Ti3CrO (space group Pm-3m)
functional: DFT-r2SCAN
volume: 13.9 Å³ per atom

cubic Be₃Zn₃P₄ (space group No. 215)
functional: DFT-r2SCAN
volume: 15.4 Å³ per atom

monoclinic Mo₉Si (space group No. 14)
functional: DFT-r2SCAN
volume: 15.3 Å³ per atom

barite (BaSO₄)
functional: DFT-r2SCAN
volume: 14.5 Å³ per atom
measured: volume = 14.46 Å³/atom (diffraction)

monoclinic CuHg₃AlO₅ (space group No. 4)
functional: r2SCAN+rVV10
volume: 13.7 Å³ per atom

Ba3RuO5 (space group Pnnm)
functional: DFT-r2SCAN
volume: 16.7 Å³ per atom

orthorhombic Mn₂ZnSn (space group No. 63)
functional: r2SCAN+rVV10
volume: 16.3 Å³ per atom

tetragonal Nb₃In (space group No. 123)
functional: DFT-r2SCAN
volume: 18.9 Å³ per atom
measured: Nb3In (Pm-3n): volume = 18.64 Å³/atom (diffraction)